First-principles data

## SrPb3Se4 (Cmmm)
HSE06 results
calculated direct gap Eg,dir: 1.203 eV

## SbInSe2Te (Cm)
HSE12 results
calculated direct gap Eg,dir: 0.484 eV

## In2SSe2 (I41md)
HSE06 results
calculated direct gap Eg,dir: 2.355 eV

## In4GaAs5 (Imm2)
HSE06 results
calculated direct gap Eg,dir: 0.469 eV
experimental value: In0.8Ga0.2As (alloy, zinc blende, F-43m): band gap = 0.52 eV (film, 300 K, photoluminescence)